Simulation summary

Within DFT-r2SCAN, SiGe (Pmma) is found to have a volume of 21.3 Å³ per atom.

Ga2PtRh3 (P2/m) (+1% biaxial strain in the (001) plane) was studied in MACE-MPA-0 (machine-learned potential), where its energy relative to the unstrained cell equals 2.802 meV/atom and its mean in-plane stress, positive in tension equals 3.051 GPa.

Within PET-OMAD-S (machine-learned potential), KHS (P2_1/m) (-1.2% biaxial strain in the (001) plane) is found to have an energy relative to the unstrained cell of 0.824 meV/atom and a mean in-plane stress, positive in tension of -0.509 GPa.

AlInO3 (R3m) (at 6 GPa) was studied in MS2, where its computed band gap equals 2.69 eV.

Within DFT-r2SCAN, FeMn2Ti3 (P4/mmm) (-3% biaxial strain in the (001) plane) (remark: doubtful) is found to have a net moment of 0.26 μB per atom.

Within DFT-r2SCAN, GaInTi4 (C2/m) (remark: doubtful: it relaxed to a cell whose proportions differ from the given one's by over 8%; without LO-TO splitting) is found to have a top optical phonon of 297 cm⁻¹.

LaHAt2 (P63/mmc) was studied in rVV10, where its volume equals 32.0 Å³ per atom.

Within DFT-PBEsol, GaNi2Hf2Sb (I-42d) is found to have an elastic Debye temperature of 359.4 K.

Within vdW-DF3-opt1, Al4InAsSb4 (R3m) (remark: doubtful: it includes the strain energy of another functional's geometry) is found to have an energy of formation of -0.20 eV per atom.

VBi2SbO8 (I-4) (at 20 GPa) was studied in DFT-r2SCAN, where its change in volume equals -11.09 %.

Sn2Rh (Fm-3m) was studied in WC, where its volume equals 21.2 Å³ per atom. Experimentally, Sn2Rh (I4/mcm) has a volume of 19.25 Å³/atom (diffraction).

Within PET-OMat-S (machine-learned potential), GeSi3O8 (Pmmm) is found to have a volume of 8.5 Å³ per atom.

SnAlAg (F-43m) was studied in r2SCAN+rVV10, where its density of states within about 0.2 eV of the Fermi level equals 0.298 states/eV per atom, its mean Fermi velocity equals 11.50 10⁵ m/s, its Drude plasma energy (mean over directions) equals 6.949 eV and its resistivity times mean free path, ρλ (mean over directions) equals 12.22 10⁻¹⁶ Ω m².

Cu3Ag (Pmmm) was studied in DFT-r2SCAN, where its density of states within about 0.2 eV of the Fermi level equals 0.267 states/eV per atom, its mean Fermi velocity equals 10.97 10⁵ m/s, its shear modulus (Hill average) equals 37.25 GPa, its Young's modulus (Hill average) equals 102.6 GPa, its Poisson's ratio (Hill average) equals 0.377 and its longitudinal speed of sound in a polycrystal equals 4.452 km/s.

Within DFT-PBEsol, SnCoFeCr (F-43m) (remark: doubtful; without LO-TO splitting) is found to have a top optical phonon of 259 cm⁻¹.

Within DFT-r2SCAN, La2Al3Sn (Pmm2) is found to have a density of states within about 0.2 eV of the Fermi level of 0.369 states/eV per atom, a Drude plasma energy (mean over directions) of 3.397 eV and a resistivity times mean free path, ρλ (mean over directions) of 23.19 10⁻¹⁶ Ω m².

Within WC, Bi6Ag3PtNi2 (R-3) (+1% biaxial strain in the (0001) plane, other dimensions held) is found to have a density of states within about 0.4 eV of the Fermi level of 0.421 states/eV per atom.

Within PBE0, ceria (CeO2) is found to have a volume of 13.1 Å³ per atom. Measurements on it find a volume of 13.20 Å³/atom (diffraction).

Within DFT-PBEsol, Cu4Sc4O4SSe3 (P4mm) is found to have a volume of 14.1 Å³ per atom.

Within DFT-HSE06, PdGaSn (F-43m) is found to have a bulk modulus of 91 GPa.

Within AM05, NbNiSi (P63mc) is found to have a density of states within about 0.2 eV of the Fermi level of 0.622 states/eV per atom.

Within DFT-r2SCAN, NiPt2Mg (Cmmm) (+6.75% shear strain between [010] and [100]) is found to have a mean distance to the nearest neighbour of 2.610 Å, a shortest distance from Mg to its first shell of neighbours of 2.610 Å and a longest distance from Mg to its first shell of neighbours of 2.821 Å.

Within r2SCAN+D3(BJ), MnLaSi (P4/nmm) is found to have a lowest optical phonon at the zone centre (negative if imaginary) of 74.51 cm⁻¹.

Within DFT-HSE06, Mo2Sn3Sb (Fmm2) (remark: without LO-TO splitting) is found to have a top optical phonon of 236 cm⁻¹.

BiFe4As (Imma) was studied in optB88-vdW, where its net moment equals 1.63 μB per atom.

RhRuHf2 (Fm-3m) was studied in SCAN, where its energy of formation equals -0.93 eV per atom.

Within HSE06+BSE, HfZnO3 (Pnma) is found to have a refractive index at 589 nm with excitons of 2.141.

Within DFT-HSE06, In2Ni (Fm-3m) is found to have a density of states within about 0.2 eV of the Fermi level of 0.348 states/eV per atom and a mean Fermi velocity of 12.44 10⁵ m/s.

L12 TaCo3 (Pm-3m) (+1.6% biaxial strain in the (111) plane) was studied in DFT-r2SCAN, where its volume equals 11.9 Å³ per atom. In the lab, unstrained TaCo3 (Pm-3m) shows a volume of 12.36 Å³/atom (diffraction).

Within DFT-HSE06, AlB2-type TaB2 (P6/mmm) (remark: without LO-TO splitting) is found to have a top optical phonon of 807 cm⁻¹.

Within evGW@r2SCAN, cubic perovskite YAlO3 (Pm-3m) is found to have a computed band gap of 5.47 eV.

Within DFT-PBEsol, FeKO6Cl (P312) is found to have a shear modulus (Hill average) of 34.52 GPa, a Young's modulus (Hill average) of 88.68 GPa, an elastic constant C11 of 212.2 GPa, an elastic constant C12 of 87.50 GPa, an elastic constant C13 of 19.25 GPa and an elastic constant C33 of 67.71 GPa.